Computed values

* brucite H₂MgO₂ in P-3m1: r2SCAN+D3 isotropic shear modulus 46.2 GPa, isotropic Young's modulus 111 GPa, isotropic Poisson's ratio 0.200, elastic constant C11 178 GPa, elastic constant C12 50.1 GPa, elastic constant C13 16.8 GPa [lab value: shear modulus = 35.8 GPa (Brillouin elastic constants), C11 = 156.7 GPa (brucite, trigonal, single crystal, 300 K, Brillouin scattering), C12 = 44.4 GPa (brucite (CdI2-type, trigonal), single crystal, 300 K, Brillouin spectroscopy), C13 = 12 GPa (brucite, trigonal, single crystal, 300 K, Brillouin scattering)]